{"compound": "tetragonal silicon(IV) sulfide", "space_group": "P4_2/nmc, no. 137", "system": "2D sheet, N = 2 layers", "method": "RPBE+D3", "ionization energy [eV]": 5.54}
{"compound": "ferroelectric orthorhombic hafnium dioxide", "system": "(100)-oriented surface, t_film = 5.2 Å", "method": "DFT (PBEsol)", "ionization energy [eV]": 7.42}
{"compound": "HfZrO4", "space_group": "P21", "system": "(100) surface, 15.1 Å film", "method": "DFT (PBEsol)", "ionization energy [eV]": 7.28}
{"compound": "CrTaO4", "space_group": "I41md", "system": "(110) surface, 4.7 Å film", "method": "DFT (PBEsol)", "ionization energy [eV]": 5.76}
{"compound": "rhombohedral SrHfCO", "space_group": "R3m, no. 160", "system": "(11-20)-oriented surface, t_film = 6.9 Å", "method": "PW91", "ionization energy [eV]": 2.84}
{"compound": "orthorhombic ZrSnS4", "space_group": "Imma, no. 74", "system": "(110)-oriented surface, t_film = 7.6 Å", "method": "DFT-LDA", "ionization energy [eV]": 6.32}
{"compound": "rhombohedral Sb2SeTe2", "space_group": "R3m, no. 160", "system": "2D sheet, N = 3 layers", "method": "r2SCAN+D3(BJ)", "remark": "doubtful", "ionization energy [eV]": 5.35}
{"compound": "ScH2Cl", "space_group": "P6/mmm", "system": "(11-20) surface, 7.1 Å film", "method": "r2SCAN meta-GGA", "ionization energy [eV]": 5.63}
{"compound": "CsBaI3", "space_group": "Pnma", "system": "(010) surface, 7.9 Å film", "method": "r2SCAN meta-GGA", "ionization energy [eV]": 5.74}
{"compound": "MgO", "space_group": "Fm-3m", "system": "(110) surface, 9.0 Å film", "method": "MS2", "ionization energy [eV]": 4.77, "experiment": "MgO (Fm-3m): ionisation energy 9.1 eV (UPS)"}
{"compound": "orthorhombic WSSe", "space_group": "Imm2, no. 44", "system": "2D sheet, N = 2 layers", "method": "PBE+D3(BJ)", "ionization energy [eV]": 5.05}
{"compound": "rhombohedral antimony(III) iodide", "space_group": "R-3, no. 148", "system": "2D sheet, number of layers: 1", "method": "rev-vdW-DF2", "ionization energy [eV]": 6.32}
{"compound": "ordered GaSe0.5S0.5", "system": "neutral S-on-Se antisite (S_Se) in a sheet, 36-site supercell", "method": "DFT-LDA", "remark": "doubtful", "ionization energy [eV]": 5.95}
{"compound": "β-gallium(II) selenide", "system": "2D sheet, N = 4 layers", "method": "MS2", "ionization energy [eV]": 5.44, "experiment": "GaSe (P-6m2): ionisation energy 5.4 eV (ultraviolet photoemission in ultrahigh vacuum)"}
{"compound": "ilmenite-type magnesium metagermanate", "space_group": "R-3, no. 148", "system": "(0001)-oriented surface, t_film = 4.6 Å", "method": "r2SCAN meta-GGA", "ionization energy [eV]": 5.14}
{"compound": "LiInSe2", "space_group": "Pna21", "system": "(010) surface, 8.4 Å film", "method": "DFT (PBEsol)", "ionization energy [eV]": 6.04}
{"compound": "pyrite platinum diphosphide", "system": "(001)-oriented surface, t_film = 5.7 Å", "method": "DFT (PBEsol)", "ionization energy [eV]": 5.43}
{"compound": "tetragonal Li2ClF", "space_group": "P4/mmm, no. 123", "system": "(110)-oriented surface, t_film = 4.8 Å", "method": "DFT (PBE)", "remark": "doubtful: the cells may differ in a second way, such as a distortion that only some of them made, so their differences needn't come from the stated change", "ionization energy [eV]": 7.69}
{"compound": "wurtzite carborundum", "system": "(10-10)-oriented surface, hydrogen-terminated film, 8.0 Å thick", "method": "DFT (PBEsol)", "ionization energy [eV]": 4.95}
{"compound": "ordered In0.75Ga0.25S", "system": "2D sheet", "method": "HSE06@PBE", "remark": "doubtful", "ionization energy [eV]": 6.93}
{"compound": "tetragonal CsScF4", "space_group": "I-4m2, no. 119", "system": "(100)-oriented surface, t_film = 8.1 Å", "method": "optB88-vdW", "ionization energy [eV]": 8.28}
{"compound": "rhombohedral CaPbS2", "space_group": "R-3m, no. 166", "system": "(11-20)-oriented surface, t_film = 6.1 Å", "method": "DFT-LDA", "ionization energy [eV]": 4.13}
{"compound": "2H-SnS2", "space_group": "P-3m1", "system": "sheet, 2 layers", "method": "HSE06@PBE", "ionization energy [eV]": 7.28, "experiment": "SnS2 (P-3m1): ionisation energy 6.44 eV (single crystal, 300 K, slight surface contamination, possible band bending, XPS)"}
{"compound": "rhombohedral ordered InSe0.5S0.5", "space_group": "R3m, no. 160", "system": "2D sheet, N = 3 layers", "method": "BLYP+D3(BJ)", "remark": "doubtful", "ionization energy [eV]": 5.63}
{"compound": "α-SnO", "space_group": "P4/nmm", "system": "sheet, 2 layers", "method": "DFT-LDA", "ionization energy [eV]": 4.56, "experiment": "SnO (P4/nmm): ionisation energy 4.65 eV (film, p-type, measured in air, photoelectron spectroscopy in air)"}
{"compound": "gallium(III) phosphide", "system": "(110)-oriented surface, t_film = 7.8 Å", "method": "PBE+D3", "ionization energy [eV]": 5.22, "experiment": "ionisation energy 6.01 eV ((110) face)"}
{"compound": "InGaPAs", "space_group": "R3m", "system": "(11-20) surface, 10.4 Å film", "method": "r2SCAN+D3(BJ)", "ionization energy [eV]": 5.29}
{"compound": "gamma-InSe", "space_group": "R3m", "system": "sheet, 2 layers", "method": "HSE06@PBE", "ionization energy [eV]": 6.00}
{"compound": "orthorhombic MgSiN2", "space_group": "Pna21", "system": "(010) surface, 16.2 Å film", "method": "HSE06 hybrid DFT", "ionization energy [eV]": 6.37}
{"compound": "orthorhombic Li2AgCl3", "space_group": "Immm, no. 71", "system": "(010)-oriented surface, t_film = 5.2 Å", "method": "revPBE", "ionization energy [eV]": 5.84}
{"compound": "rock-salt strontium sulphide", "space_group": "Fm-3m, no. 225", "system": "(110)-oriented surface, t_film = 12.7 Å", "method": "r2SCAN meta-GGA", "ionization energy [eV]": 4.28}
{"compound": "orthorhombic Ga2AlSb3", "space_group": "Imm2, no. 44", "system": "(100)-oriented surface, t_film = 8.7 Å", "method": "HSE06@PBE", "ionization energy [eV]": 4.92}